{"compound": "CsIn2PuI6", "space_group": "P1", "method": "r2SCAN+U", "energy above hull (E_hull) [meV per atom]": 35, "ρ_calc [g/cm³]": 4.49}
{"compound": "Na₄IrO₄", "space_group": "I4/m", "method": "r²SCAN", "electric field gradient (EFG) V_zz at sodium nuclei [×10²¹ V/m²]": 0.95, "Na quadrupolar asymmetry parameter η_Q": 0.25, "absolute value of the nuclear quadrupole coupling constant of sodium [MHz]": 2.38, "highest ν_NQR(Na) [MHz]": 1.20, "electric field gradient (EFG) V_zz at oxygen nuclei [×10²¹ V/m²]": -7.44, "O quadrupolar asymmetry parameter η_Q": 0.29}
{"compound": "La₂MnRh₃Sb₄", "space_group": "P4̄m2", "method": "r²SCAN", "per-atom electron population of the occupied La(5d) states": 2.2, "centre of gravity of the occupied La 5d states with respect to the Fermi energy [eV]": -2.45, "per-atom electron population of the occupied La(4f) states": 0.2, "centre of gravity of the occupied La 4f states with respect to the Fermi energy [eV]": -1.60, "per-atom electron population of the occupied Mn(3d) states": 5.5, "centre of gravity of the occupied Mn 3d states with respect to the Fermi energy [eV]": -3.40}
{"compound": "Pt₈Ga₂Ge", "space_group": "C2/m", "method": "r²SCAN", "total DOS at the Fermi energy calculated with SOC [per eV per atom]": 0.41}
{"compound": "TiNbPd", "space_group": "P3̄m1", "method": "r²SCAN", "reflectivity at 450 nm [%]": 62, "reflectivity at 550 nm [%]": 67, "reflectivity at 633 nm [%]": 67, "reflectivity at 650 nm [%]": 68}
{"compound": "tetragonal perovskite TiSnO3", "space_group": "P4mm", "method": "r²SCAN", "modulus of elasticity in shear [GPa]": 40.7, "Young's modulus [GPa]": 103, "Poisson ratio (ν)": 0.27, "ρ_calc [g/cm³]": 5.37, "bulk modulus under hydrostatic loading [GPa]": 57.7, "universal elastic anisotropy index": 2.9, "lab value": "TiSnO3 (R-3): bulk modulus = 23 GPa (synchrotron powder diffraction in a diamond anvil cell to 19 GPa)"}
{"compound": "Cs₂HgPb", "space_group": "Cmcm", "method": "r²SCAN", "energy separation ΔE to the next valence band [eV]": 0.42}
{"compound": "Ca2Pd4AuGa3", "space_group": "P-4m2", "method": "r²SCAN", "mean Bader effective charge Q_B of Ca [e]": 1.44, "mean Bader effective charge Q_B of Pd [e]": -0.76, "mean Bader effective charge Q_B of Au [e]": -0.66, "mean Bader effective charge Q_B of Ga [e]": 0.27}